First-principles data

Crystal	Symmetry	System	Functional	Remark	Result	measured
ZrSi2O6	C2/c, No. 15	As interstitial defect	r2SCAN, against HSE06's band edges	-	defect's donor level, below the conduction-band bottom 2.73 eV; defect's acceptor level, above the valence-band top 4.66 eV; defect's deepest level, from the nearer band edge 3.33 eV	-
Mg3Ag2	I4/mmm, No. 139	-	r2SCAN+rVV10	-	energy of formation -0.16 eV/atom	-
Cu2BeSnSe4	I-4, No. 82	neutral Se vacancy	DFT-r2SCAN	-	change of the net moment by a vacancy 0.00 μB	-
InS	Pnnm	-	DFT-HSE06	-	calculated least direct gap 2.55 eV; calculated band gap with spin-orbit coupling 2.22 eV	smallest direct gap = 2.58 eV (orthorhombic, single crystal, 10 K, optical absorption), band gap = 2.11 eV (orthorhombic, single crystal, 10 K, optical absorption)
YCu4Ge2	P42/mnm	(211) surface	DFT-r2SCAN	-	adsorption energy of whole H2O in r2SCAN -1.08 eV	-
Ti3Al2O (310)	P4_132, No. 213	-	DFT-r2SCAN	-	surface energy 2.05 J/m2	-
Ca2MgCu2	P4/mbm, No. 127	-	r2SCAN+rVV10	-	bulk modulus 43 GPa	-
Rh5InGa4 (001)	P4/mmm, No. 123	-	DFT-r2SCAN	-	work function 3.70 eV	-
Li4CrO5	P-1, No. 2	-	DFT-r2SCAN	-	net moment 0.00 μB/atom	-
Ba5SrO6	C2/m, No. 12	-	an optimally tuned hybrid (PBE-based, with a spin-orbit correction)	-	calculated excess of the least direct gap over the band gap, by the optimally tuned hybrid 0.00 eV	-
La24BiIn7O48	Cm, No. 8	-	r2SCANh	-	energy of formation -3.21 eV/atom	-
MgZr3N4	I4/mmm	dilute Cr solute	DFT-r2SCAN	-	heat of solution of Cr -0.10 eV; heat of solution of Cr at saturation 0.59 eV; change of volume by one atom of Cr -2.1 Å³	-
Mg3TeO6 (magnesium orthotellurate)	R-3, No. 148	-	DFT-HSE06	-	calculated least direct gap 5.47 eV	-
BaGaBi2	C2/c, No. 15	-	DFT-r2SCAN	-	energy of formation -0.58 eV/atom	-
AgZnGa	F-43m, No. 216	-	RPBE	relaxed again to a volume 10% larger than its try's	adsorption energy of H by RPBE 0.36 eV	-
ZnTeO4	Cmmm, No. 65	-	DFT-r2SCAN	-	density 6.27 g/cm³; energy above competing phases 26 meV/atom; cohesive energy 3.75 eV/atom	-
Y2Co7 (01-12)	R-3m, No. 166	-	DFT-r2SCAN	-	surface energy 1.81 J/m2	-
LiSnP	P6_3mc, No. 186	-	DFT-HSE06	-	calculated least direct gap 1.45 eV; calculated band gap with spin-orbit coupling 0.78 eV	-
Mg6GaSn2 (10-10)	P-62m, No. 189	-	DFT-r2SCAN	on (10−10), next to Mg	barrier to splitting gaseous H2 in r2SCAN 0.78 eV; transition-state energy for splitting H2 in r2SCAN 0.78 eV; energy of H2's fragments side by side in r2SCAN -0.59 eV	-
SbSiTe3 (0001)	R-3, No. 148	-	the study of adsorption in HSE06 (starting from r2SCAN+rVV10's structures)	-	adsorption energy of CO by HSE06 0.01 eV	-
La2O3 (lanthanum oxide)	R-3, No. 148	-	DFT-r2SCAN	-	density 5.86 g/cm³; cohesive energy 6.93 eV/atom	La2O3 (P-3m1): density = 6.51 g/cm³ (approximate), cohesive energy = 7.03 eV per atom (with the zero-point motion left in, extrapolated to 0 K, from enthalpies of formation and atomisation)
Mo2Si	I4/mcm, No. 140	-	DFT-PBEsol	-	volume 14.2 Å³/atom	-
O′3-type Na3Co2SbO6	-	-	r2SCAN+U	the magnetic order is undecided	largest atomic moment 2.62 μB; magnetisation 0.53 T; lead of parallel spins over the best other order 0.0 meV per magnetic atom	ordered moment = 1.79 μB (for Co, 1.5 K, neutron powder diffraction)
BaNb2V2O11	R-3m, No. 166	-	DFT-r2SCAN	-	net moment 0.00 μB/atom	-